DFT results

| Compound | Symmetry | expt. | Functional | Remark | Enthalpy of formation [eV atom⁻¹] |
|---|---|---|---|---|---|
| trigonal NbV<sub>2</sub>S<sub>6</sub> | P-31m | - | TM | doubtful: it includes the strain energy of another functional's geometry | -1.01 |
| monoclinic RbSb | P2<sub>1</sub>/c | RbSb (P212121): formation enthalpy -100 kJ/mol (298.15 K, National Bureau of Standards selected value) | optPBE-vdW | doubtful: it includes the strain energy of another functional's geometry | -0.49 |
| hexagonal RbTe | P-62m | - | PBEsol+D3(BJ) | doubtful: it includes the strain energy of another functional's geometry | -0.76 |
| Cd4At7Cl | P1 | - | DFT (PBEsol) | - | -0.64 |